[DFT-PBEsol] gallium orthotantalate (GaTaO4) (space group Cmc2_1), at p = 5 GPa: calculated minimum direct band gap = 2.751 eV
[GW (G0W0 from PBE)] gallium monosulfide (GaS) (space group P-6m2): calculated minimum direct band gap = 2.652 eV [experiment: GaS (hexagonal layered, P63/mmc): smallest direct gap = 3.1 eV]
[PBE+D2] SbSBr (space group Pnma): calculated minimum direct band gap = 1.808 eV [experiment: optical gap = 2.2 eV (approximate, light absorption)]
[DFT-PBE] Bi2YScO6 (space group P3m1): calculated minimum direct band gap = 1.944 eV
[DFT (LDA)] Sc3In2N5 (space group I4/mmm): calculated minimum direct band gap = 0.469 eV
[GFN1-xTB (tight binding)] Si3Ge2C3 (space group Cmm2), ε_biax = +1.5% in the (001) plane: calculated minimum direct band gap = 0.402 eV
[PBE0] Pb2HfTiO6 (space group Fm-3m) (remark: doubtful: the step to a band edge, which was taken from another method's bands, may not hold here): calculated minimum direct band gap = 4.687 eV
[DFT-HSE06] Ga2AlAs3 (space group P3m1), +2% [11-20] uniaxial strain: calculated minimum direct band gap = 1.443 eV
[SCAN] YGaAlN3 (space group Cm): calculated minimum direct band gap = 2.917 eV
[DFT-r2SCAN] h-boron nitride (space group P6_3/mmc): calculated minimum direct band gap = 4.179 eV [experiment: BN (hexagonal (h-BN), P63/mmc): smallest direct gap = 6.45 eV (film, doped, 300 K, photocurrent excitation spectroscopy)]
[HSE06@PBE] CdZn5O6 (space group R3): calculated minimum direct band gap = 2.171 eV
[r2SCAN+rVV10] HfTi3O8 (space group P2/m), ε_biax = -0.5% in the (100) plane: calculated minimum direct band gap = 2.461 eV
[PBE+D3(BJ)] InGaN2 (space group Cm): calculated minimum direct band gap = 0.647 eV [experiment: In0.5Ga0.5N (alloy, wurtzite, P63mc): band gap = 1.75 eV (film, 295 K, optical absorption)]
[DFT-PBE] Mg3ZnO4 (space group Cmmm): calculated minimum direct band gap = 2.895 eV
[HSE06@PBE] GeSi5 (space group P2/m), at 2 GPa: calculated minimum direct band gap = 1.200 eV
[GW (G0W0 from PBE)] gallium orthoniobate (GaNbO4) (space group P-4m2): calculated minimum direct band gap = 3.562 eV
[HSE06@PBE] SnSb2Te4, two-dimensional structure, strained -1% along both in-plane axes: calculated minimum direct band gap = 0.942 eV
[LAK] Ca2HfSnO6 (space group Amm2): calculated minimum direct band gap = 3.787 eV
[HSE03] SrCaAsI (space group Pmm2), +1% biaxial strain in (001), no Poisson relaxation: calculated minimum direct band gap = 1.507 eV
[HSE06@PBE] GaAlSb2 (space group P3m1), -4.5% biaxial strain in the (11-20) plane, other dimensions held: calculated minimum direct band gap = 0.631 eV
[HSE03] HfSnO4 (space group I4_1/amd): calculated minimum direct band gap = 3.925 eV
[PBEsol0] Mg3HgSeTe3 (space group R3m): calculated minimum direct band gap = 2.173 eV
[WC] cubic perovskite strontium titanium trioxide, +2.4% biaxial strain in (001), no Poisson relaxation: calculated minimum direct band gap = 2.046 eV [experiment: unstrained SrTiO3 (cubic perovskite, Pm-3m): smallest direct gap = 3.75 eV (Γ-Γ)]
[DFT-PBEsol] MgCd7S6Se2 (space group P3m1): calculated minimum direct band gap = 0.758 eV